Computed values

Compound & Symmetry & Method & ΔH$_f$ [eV/atom] & measured \\
\hline
Heusler Co$_2$FeGe & No. 225 & rev-vdW-DF2 & -0.14 & formation enthalpy -46.39 kJ/mol, or -0.1202 eV/atom (powder, 298 K, high-temperature direct synthesis calorimetry) \\
Na6Si3OS8 & P21/c & vdW-DF-cx & -1.24 & - \\
melilite-type Sr$_2$MgSi$_2$O$_7$ & - & revPBE+D3 & -2.99 & formation enthalpy -921.74 kcal/mol (298 K) \\
Be$_4$B & No. 129 & GGA-PBEsol & -0.01 & formation enthalpy -18.8 kcal/mol (298 K) \\
rock-salt YbS & Fm-3m & r2SCAN0 & -2.53 & formation enthalpy -97.9 kcal/mol (298 K) \\
YNiSb & F-43m & DFT-LDA & -0.99 & - \\
trigonal SbI$_3$ & - & GGA-PBE & -0.36 & formation enthalpy -0.25 eV/atom (298 K) \\
rock-salt EuO & - & optB88-vdW & -3.10 & formation enthalpy -592 kJ/mol, or -3.068 eV/atom (298 K) \\
RbCuZrSe$_3$ & No. 63 & r2SCANh & -1.38 & - \\
Ta5Ge3 & I4/mcm & PBE+D3 & -0.43 & - \\
NaV$_2$O$_5$ & No. 59 & BLYP & -2.51 & - \\
CsYCdSe$_3$ & No. 63 & RPBE & -1.34 & - \\
BaEu2ZnO5 & Pnma & r2SCANh & -2.77 & - \\
rock-salt LaS & - & DFT-LDA & -2.29 & formation enthalpy -109 kcal/mol (298 K) \\
ilmenite-type MgSiO$_3$ & - & HSE06+D3 & -2.95 & formation enthalpy -1490 kJ/mol (ilmenite, 298 K) \\
CsErZnTe3 & Cmcm & HSE06, corrected for spin-orbit coupling & -1.28 & - \\